Simulation summary

Zr<sub>2</sub>Si (I4/mcm, No. 140)
functional: MACE-MPA-0 (machine-learned potential)
average volume per atom: 19.3 Å3/atom
observed: volume 19.39 Å³/atom (diffraction)

Ba<sub>4</sub>ZnAg<sub>2</sub>Al (Pmm2, No. 25), Pmm2 atomic arrangement with 50% mixed pairs
functional: PBEsol
average volume per atom: 34.2 Å3/atom

Zn<sub>2</sub>Hg<sub>2</sub>SeTe<sub>3</sub> (Cm, No. 8)
functional: r2SCAN
average volume per atom: 30.4 Å3/atom

Cu<sub>2</sub>GeSe<sub>3</sub> (Fdd2, No. 43)
functional: PET-OMat-S (machine-learned potential)
average volume per atom: 22.3 Å3/atom
observed: Cu2GeSe3 (Cc): volume 21.48 Å³/atom (293 K, diffraction)

NiAu<sub>2</sub> (C2/m, No. 12), at a pressure of 8 GPa
functional: PBEsol
average volume per atom: 14.2 Å3/atom

C<sub>3</sub>H<sub>6</sub>CrN<sub>2</sub>O<sub>6</sub> (P2<sub>1</sub>/m, No. 11)
functional: r²SCAN+rVV10
average volume per atom: 9.9 Å3/atom

Ba<sub>4</sub>RhP (C2/m, No. 12), -1.6% biaxial strain parallel to (001)
functional: PBEsol
average volume per atom: 44.2 Å3/atom

BaPbHgO<sub>2</sub>Br<sub>2</sub> (Cm, No. 8)
functional: PBEsol
average volume per atom: 24.2 Å3/atom